We ran DFT (r2SCAN) on Cr<sub>2</sub>O [C222, No. 21] and found that its calculated band-gap energy is 0.69 eV.
When Co2FeAl [Fm-3m] is calculated with DFT (r2SCAN), the maximum local magnetic moment is 2.93 μ_B, the saturation magnetisation μ_0M_s is 1.29 T and the Fermi-level spin polarization magnitude is 64 %. In the lab, it shows a saturation magnetisation of 1.23 T (bulk). In the lab, CoFe0.5Al0.5 (Pm-3m) shows an ordered moment of 2.68 μB (film, 10 nm, for Fe, 300 K, XMCD sum rules).
When Be<sub>4</sub>Co<sub>3</sub>S<sub>7</sub> [C2, No. 5] is calculated with DFT (r2SCAN), the V/N is 16.0 Å³ per atom.
We ran DFT (r2SCAN) on calcite-type AlBO3 [R-3c] and found that its E<sub>form</sub> is -2.96 eV atom⁻¹.
When BaSrB<sub>2</sub>O<sub>5</sub> [P4/nbm, No. 125] is calculated with hybrid DFT (HSE06), the calculated band-gap energy is 6.10 eV.
We ran r2SCAN+U on RbMnCl3 [Pm-3m] and found that its maximum local magnetic moment is 4.47 μ_B, its saturation magnetisation μ_0M_s is 0.00 T and its energy advantage of parallel spin alignment over the best alternative arrangement is -39 meV per magnetic atom. Measurements on RbMnCl3 (phase not stated) find an ordered moment of 4.2 μB (for Mn, 4.2 K, from (102) magnetic line, neutron diffraction).
When Ca2NBr [R-3m] is calculated with DFT (r2SCAN), the density ρ is 3.56 g cm⁻³, the decomposition energy ΔE<sub>d</sub> (compound minus competing phases) is -126 meV atom⁻¹ and the atomization energy per atom is 4.22 eV atom⁻¹.
We ran DFT (r2SCAN) on Mn<sub>4</sub>Ru<sub>2</sub>TlTe<sub>2</sub> [P4/mmm, No. 123] and found that its density ρ is 7.99 g cm⁻³, its atomization energy per atom is 3.83 eV atom⁻¹ and its density of states at the Fermi energy is 0.469 per eV per atom.